According to SCAN+rVV10, Cd2HgS2Se (space group Imm2) has a computed VBM–CBM gap of 0.54 eV.

According to HISS, YPt2Cu (space group P4/mmm) (in the YPt2Pd lattice) has a frequency of the lowest Γ-point optical mode (negative values denote imaginary frequencies) of 49.05 cm⁻¹.

According to GGA-PBEsol, HgTe (space group F-43m) (uniaxial [111] strain of +3%) has a volume per atom of 35.1 Å³/atom. Experimentally, unstrained HgTe (F-43m) has a volume of 33.85 Å³/atom (diffraction).

According to rMS-RPBEl, TiCoCuGa (space group F-43m) (at 4 GPa) has a volume per atom of 12.5 Å³/atom.

At the r²SCAN level, Co4HfGa3 (space group Im-3m) shows an electronic density of states near the Fermi level (within about 0.4 eV) of 0.474 states/eV per atom, a spin polarization near the Fermi level of 17.45 %, a Γ-point frequency of the computational cell's topmost phonon branch of 266.6 cm⁻¹, a maximum local spin moment of 0.574 Bohr magnetons and a mixing energy relative to CoGa and CoHf in the Pm-3m structure of -1.333 meV atom⁻¹.

At the PET-OMat-S (machine-learned potential) level, NiRh2Ga3 (space group P4/mmm) shows a bulk modulus B0 of 162 GPa.

According to r²SCAN, Li2LaO6I (space group R-3) (at 8 GPa) has a lattice parameter a of 5.039 angstrom, a length of lattice vector c of 16.02 angstrom, a volumetric mass density of 5.314 g/cm3, a mean nearest-neighbor separation of 1.920 angstrom and a mean bond length between the La site and its 6 nearest neighbours of 2.381 angstrom.

At the GGA-PBEsol level, TiCuZnAl (space group Pmmm) (remark: without LO-TO splitting) shows a highest-frequency Γ mode without LO–TO splitting of 369 cm⁻¹.

According to r²SCAN+SOC, YNbN2 (space group R-3m) has a volume per atom of 12.3 Å³/atom.

At the PET-MAD-S 1.6 (machine-learned potential) level, Hg3ZnS2Te2 (space group Pmm2) (in the Cd3ZnS2Te2 lattice) (remark: without LO-TO splitting) shows a highest-frequency Γ mode without LO–TO splitting of 253 cm⁻¹.

At the rev-vdW-DF2 level, inverse perovskite Ca3SnO ((111) biaxial strain, ε = +0.75%) shows a strain energy per atom of 1.100 meV atom⁻¹ and an average in-plane stress (tensile positive) of 1.030 GPa.

At the r²SCAN level, LaCdGa2Al (space group I-4m2) shows a volumetric mass density of 6.493 g/cm3, a mean nearest-neighbor separation of 2.726 angstrom, a lattice parameter a of 4.389 angstrom, a length of lattice vector c of 11.09 angstrom and a mean bond length between the Cd site and its 4 nearest neighbours of 2.681 angstrom.

At the r²SCAN level, Au2HgSiTe4 (space group I-42m) shows a volume per atom of 31.0 Å³/atom.

According to optB88-vdW, ScSb3STe5 (space group R3m) (remark: doubtful: the gap is so narrow that the bands may be inverted) has a harmonic average of the effective mass of holes over crystal directions of 0.077 m₀.

At the DD-PBE0 level, Cs4TlF5 (space group I4) shows a computed smallest valence-to-conduction band gap at the same k-point of 7.830 eV.

According to HSE, Y3PdIn2Al3 (space group P-62m) has a computed VBM–CBM gap of 0.00 eV.